Simulation summary

Q: What does DFT-PBEsol give for PdNiO₂ (space group R3̄m, rhombohedral) (remark: without LO-TO splitting)?
A: The top zone-centre optical mode is 624 cm^-1.

Task: estimate the DFT (r2SCAN) result for Sr2ScNbO6 (space group R-3) (remark: without LO-TO splitting).
Answer: top zone-centre optical mode 821 cm^-1

Task: estimate the DFT (r2SCAN) result for Ta₃Pd₂ (space group I4/mmm, tetragonal) (+2% biaxial strain in the (001) plane) (remark: without LO-TO splitting).
Answer: top zone-centre optical mode 179 cm^-1

Task: estimate the PET-OMat-S (machine-learned potential) result for Ti₅Ru (space group P4/mmm, tetragonal) (remark: without LO-TO splitting).
Answer: top zone-centre optical mode 298 cm^-1

Q: What does r2SCAN+D3(BJ) give for ZrMoS₄ (space group R3m, rhombohedral) (remark: without LO-TO splitting)?
A: The top zone-centre optical mode is 433 cm^-1.

Q: What does DFT-PBEsol give for MgPbSeS (space group P1, triclinic) (remark: doubtful: it relaxed to a cell whose proportions differ from the given one's by over 8%; without LO-TO splitting)?
A: The top zone-centre optical mode is 358 cm^-1.

Task: estimate the hybrid DFT (HSE06) result for Sr₄AsP₁₁ (space group P1, triclinic) (on the lattice of Ba4AsP11) (remark: without LO-TO splitting).
Answer: top zone-centre optical mode 472 cm^-1

Task: estimate the SevenNet-0 (machine-learned potential) result for K₂PdS₂ (space group Cmc2₁, orthorhombic) (remark: without LO-TO splitting).
Answer: top zone-centre optical mode 294 cm^-1

Q: What does PET-OMAD-S (machine-learned potential) give for Y₂Sc₂AlN₅ (space group Immm, orthorhombic) (remark: without LO-TO splitting)?
A: The top zone-centre optical mode is 683 cm^-1.

Q: What does PET-OMat-S (machine-learned potential) give for Hg₂SiGeP₄ (space group I4̄, tetragonal) (remark: without LO-TO splitting)?
A: The top zone-centre optical mode is 435 cm^-1.

Q: What does hybrid DFT (HSE06) give for K₂MgTiTe₄ (space group I4̄2m, tetragonal) (remark: without LO-TO splitting)?
A: The top zone-centre optical mode is 292 cm^-1.

Q: What does DFT (r2SCAN) give for Cu₂InAlS₄ (space group I4̄2m, tetragonal) (on the lattice of Cu2GaAlS4) (remark: without LO-TO splitting)?
A: The top zone-centre optical mode is 501 cm^-1.

Q: What does DFT-PBEsol give for In3AlAs2Sb2 (space group Cmm2) (+1% uniaxial strain along [010], other dimensions held) (remark: without LO-TO splitting)?
A: The top zone-centre optical mode is 304 cm^-1.

Q: What does PET-OMat-S (machine-learned potential) give for ZnIn4As4S (space group R3m) (on the lattice of ZnIn4P4S) (remark: without LO-TO splitting)?
A: The top zone-centre optical mode is 318 cm^-1.

Task: estimate the DFT (r2SCAN) result for La₄Sc (space group R3̄m, rhombohedral) (remark: without LO-TO splitting).
Answer: top zone-centre optical mode 148 cm^-1

Task: estimate the DFT (r2SCAN) result for Co3Ge (space group I4/mmm) (remark: without LO-TO splitting).
Answer: top zone-centre optical mode 286 cm^-1

Task: estimate the PET-OMat-S (machine-learned potential) result for Hf₃TiC₂Ge₂ (space group P3m1, trigonal) (remark: without LO-TO splitting).
Answer: top zone-centre optical mode 588 cm^-1

Task: estimate the HSE06+D3 result for MgSnO₂ (space group I4mm, tetragonal) (+1% biaxial strain in the (100) plane, other dimensions held) (remark: without LO-TO splitting).
Answer: top zone-centre optical mode 581 cm^-1

Task: estimate the hybrid DFT (HSE06) result for zinc-blende SiGe (space group F4̄3m, cubic) (+2.4% uniaxial strain along [001]) (remark: without LO-TO splitting).
Answer: top zone-centre optical mode 419 cm^-1
When Si0.5Ge0.5 (diamond-type random alloy, Fd-3m) is measured, the highest zone-centre phonon is 490 cm⁻¹ (film, 300 K, Raman scattering).

Task: estimate the EAM (force field) result for MgZrAuPd (space group F4̄3m, cubic) (remark: without LO-TO splitting).
Answer: top zone-centre optical mode 290 cm^-1

Q: What does hybrid DFT (HSE06) give for rhenium diboride (ReB₂) (space group P6₃/mmc, hexagonal) (remark: without LO-TO splitting)?
A: The top zone-centre optical mode is 821 cm^-1.

Task: estimate the PET-OMat-S (machine-learned potential) result for Sr₂In₂O₅ (space group C2/m, monoclinic) (remark: without LO-TO splitting).
Answer: top zone-centre optical mode 541 cm^-1

Q: What does hybrid DFT (HSE06) give for WC-type ruthenium monoboride (+1% biaxial strain in the (10-10) plane) (remark: without LO-TO splitting)?
A: The top zone-centre optical mode is 529 cm^-1.

Task: estimate the MACE-MPA-0+D3(BJ) (machine-learned potential) result for LiYS₂ (space group I4₁/amd, tetragonal) (remark: without LO-TO splitting).
Answer: top zone-centre optical mode 291 cm^-1

Task: estimate the DFT (r2SCAN) result for Cs₂Y₂S₃Te (space group P3m1, trigonal) (-4.5% biaxial strain in the (0001) plane, other dimensions held) (remark: without LO-TO splitting).
Answer: top zone-centre optical mode 318 cm^-1

Q: What does PET-MAD-S 1.6 (machine-learned potential) give for LiAuSi2 (space group P-6m2) (remark: without LO-TO splitting)?
A: The top zone-centre optical mode is 716 cm^-1.

Q: What does DFT-PBEsol give for In₃GaB₂Sb₆ (space group P3m1, trigonal) (remark: without LO-TO splitting)?
A: The top zone-centre optical mode is 561 cm^-1.

Q: What does DFT (r2SCAN) give for Ni₅Sn (space group Cmmm, orthorhombic) (remark: without LO-TO splitting)?
A: The top zone-centre optical mode is 261 cm^-1.

Q: What does DFT-PBEsol give for MgNb₂Ni₃ (space group P4/mmm, tetragonal) (remark: without LO-TO splitting)?
A: The top zone-centre optical mode is 290 cm^-1.

Task: estimate the B3LYP result for CdSc₂O₄ (space group P4̄2m, tetragonal) (on the lattice of CdGa2O4) (remark: without LO-TO splitting).
Answer: top zone-centre optical mode 704 cm^-1

Task: estimate the r2SCAN+D3(BJ) result for Mg₄ZnO₅ (space group I4/m, tetragonal) (remark: without LO-TO splitting).
Answer: top zone-centre optical mode 549 cm^-1

Q: What does DFT-PBEsol give for Y₄Au₃Li (space group P4/mmm, tetragonal) (+2.4% biaxial strain in the (001) plane, other dimensions held) (remark: without LO-TO splitting)?
A: The top zone-centre optical mode is 303 cm^-1.